Computed values

crystal  symmetry  system  functional  remark  result  observed
cubic diamond (C)  -  -2% (001) biaxial strain  DFT (LDA)  without LO-TO splitting  ω_max(Γ) 1384 cm-1  unstrained C (diamond, Fd-3m): highest zone-centre phonon 1332 cm⁻¹ (single crystal, T2g, Raman)
Zn2SSe  P3m1, no. 156  -  DFT-PBEsol  -  theoretical E_g^dir 1.421 eV  -
TlCaF3  Pm-3m  on the lattice of CsCaF3  PET-OMat-S (machine-learned potential)  -  longitudinal sound velocity v_l (polycrystalline) 3.615 km s⁻¹; polycrystalline shear wave velocity 2.011 km s⁻¹; elastic Debye temperature θ_D 248.8 K  -
ZnMgO2  P3m1, no. 156  P3m1 atomic arrangement with 33% mixed pairs  WC  doubtful: it includes the strain energy of another functional's geometry  E_rel (reference: P3m1 ordering, 17% unlike pairs) -3.702 meV/atom  -
Sn6N  P-31c  -  rev-vdW-DF2  -  average volume per atom 23.8 Å3/atom  -
GeAsSe  -  ultrathin sheet, +2% in-plane biaxial strain  PET-MAD-S 1.6+D3(BJ) (machine-learned potential)  -  lowest q = 0 optical phonon frequency ν_opt (minus sign if imaginary) 34.42 cm-1  -
Nb2HfN3  I4/mmm, no. 139  -  DFT-PBE  -  average volume per atom 11.2 Å3/atom  -
AgLiS  Cmcm  -1% biaxial strain in the (010) plane  HSE06@PBE  -  theoretical E_g^dir 2.540 eV  -
Be  P63/mmc, no. 194  +1.6% (0001) biaxial strain  DFT-r2SCAN  -  lowest q = 0 optical phonon frequency ν_opt (minus sign if imaginary) 470.4 cm-1  -
MoAg  P4/nmm  -  DFT (LDA)  -  DOS within ~0.2 eV of E_F 0.713 states/eV per atom; mean carrier speed at the Fermi energy 4.195 10⁵ m/s  -
AuCr2  I4/mmm, no. 139  -  optB88-vdW  doubtful: it includes the strain energy of another functional's geometry  formation enthalpy 0.30 eV atom⁻¹  -
SrNiGe2O6  C2/c  -  DFT-r2SCAN  -  largest single-site spin moment (m_max) 1.710 Bohr magnetons  -
AlIn2N3  Cmc21, no. 36  +0.75% (100) biaxial strain  HSE06@PBE  -  theoretical band gap E_g 1.64 eV  -
fcc Pd  -  -  DFT-r2SCAN  -  a-axis lattice constant 3.908 angstrom; ρ_calc 11.84 g/cm³; nearest-neighbor distance averaged over all atoms 2.764 angstrom  a = 3.891 Å (fcc), density 12 g/cm³ (at STP)
TiSiO4  F-43m, no. 216  applied [110]–[001] shear of +3.6%  DFT-PBE  doubtful  conduction-band effective mass 3.84 mₑ  -
HTT CuLa2O4  -  (001)-plane biaxial strain: +3%, cell clamped out of plane  DFT-PBE  -  strain energy E_s 21.34 meV/atom; mean in-plane stress (negative in compression) 7.945 GPa  -
Au5CuSn6  P-3m1  -  DFT-r2SCAN  -  a-axis lattice constant 4.325 angstrom; cell parameter along the c axis 16.44 angstrom; ρ_calc 10.98 g/cm³; nearest-neighbor distance averaged over all atoms 2.765 angstrom; shortest Au–neighbor distance in the first coordination shell 2.583 angstrom; d_max from Au to its first coordination shell 2.876 angstrom  -
Ga2AlAs3  P3m1  -2.4% biaxial strain in the (10-10) plane, other dimensions held  PET-OMAD-S (machine-learned potential)  -  lowest q = 0 optical phonon frequency ν_opt (minus sign if imaginary) 47.60 cm-1  -
rock-salt PbS  -  +0.8% strain applied along the [001] axis  GW (G₀W₀@PBEsol)  -  theoretical band gap E_g 0.77 eV  unstrained PbS (Fm-3m): band gap 0.41 eV (bulk)
Sn3HfO6  P4/mmm, no. 123  -  DFT-PBE  -  theoretical E_g^dir 1.830 eV  -
orthorhombic LaScO3  Pnma  +3% uniaxial strain along [100]  DFT-r2SCAN  -  average volume per atom 13.5 Å3/atom  unstrained LaScO3 (Pnma): volume 13.31 Å³/atom (diffraction)
InTe  P-6m2, no. 187  -  PBE+D3(BJ)  -  formation enthalpy -0.27 eV atom⁻¹  InTe (I4/mcm): formation enthalpy -71.2 kJ/mol (298.15 K, direct synthesis in a calorimetric bomb)
SnZnCs6S6  Cm, no. 8  -1.2% (100) biaxial strain  DFT-PBEsol  -  strain energy E_s 0.966 meV/atom; mean in-plane stress (negative in compression) -0.328 GPa  -
beta-tridymite SiO2  -  +1.6% (10-10) biaxial strain  non-SCC DFTB (tight binding)  -  strain energy E_s 6.249 meV/atom; mean in-plane stress (negative in compression) 3.855 GPa  -